Calculated properties

Crystal & Space group & System & Method & Remark & Work function Φ [eV] & experimental value \\
\hline
Sr$_{4}$As$_{2}$O & - & thin film exposing the (100) face, thickness t ≈ 7 Å (ordered-cell indices), Ca substitution at the outermost Sr sites & PBE+D3 & - & 3.1 & - \\
hexagonal NiCu & P-6m2, no. 187 & (11-20) slab, 4.9 Å thick & PBEsol & - & 4.7 & - \\
monoclinic Ta$_{2}$PdSe$_{6}$ & C2/m, no. 12 & nanosheet, 2 monolayers & LDA & - & 5.4 & - \\
tetragonal CoAgAl$_{2}$ & P4/mmm, no. 123 & (1 1 0) slab, 8.1 Å thick & vdW-DF-C09 & - & 4.6 & - \\
tetragonal SrAl$_{4}$ & I4/mmm, no. 139 & (1 0 0) slab, 8.8 Å thick & PBEsol & - & 3.8 & SrAl4 (body-centred tetragonal, I4/mmm): work function 3.05 eV (film, (001) face, UPS secondary electron cutoff) \\
1T'-TaTe$_{2}$ & C2/m, no. 12 & nanosheet, 2 monolayers & LDA & - & 5.0 & - \\
FeB-type HfSi & Pnma & (100) surface, 3.4 Å film & PBEsol & - & 3.2 & - \\
orthorhombic BiCrS$_{2}$Br$_{2}$ & Pmm2, no. 25 & nanosheet, 2 monolayers & rev-vdW-DF2 & doubtful & 6.3 & - \\
Ni$_{3}$Fe & - & thin film exposing the (111) face, ~10 Å thick, outermost Ni replaced by Pd & revPBE & - & 4.9 & - \\
monoclinic Co$_{2}$Cu & P2/m, no. 10 & (0 0 1) slab, 18.2 Å thick & PBEsol & - & 5.0 & - \\
L12 MnPt$_{3}$ & Pm-3m, no. 221 & (1 1 1) slab, 11.2 Å thick & r²SCAN & - & 5.2 & - \\
rhombohedral ZrVC$_{2}$ & R-3m, no. 166 & (11-20) slab, 4.7 Å thick & PBEsol & - & 3.9 & - \\